Rb2CdSe2O6 (space group R-3m) by HSE06@PBE → calculated smallest direct gap 5.767 eV [measured: band gap = 4.75 eV (powder, UV-vis diffuse reflectance)]
BN (space group Fmm2), -3% uniaxial strain along [010] by LDA → energy relative to the unstrained cell 1.245 meV/atom, uniaxial stress, positive in tension -1.131 GPa, hole mass (harmonic mean over directions) 0.889 m_e
gamma-GaSe, biaxially strained by +2% in the (0001) plane, cell otherwise fixed by LDA → energy relative to the unstrained cell 7.131 meV/atom, mean in-plane stress, positive in tension 2.364 GPa
Sn<sub>2</sub>AuPd (space group #164) by CHGNet 0.3.0 (machine-learned potential) → volume 22.1 Å³ per atom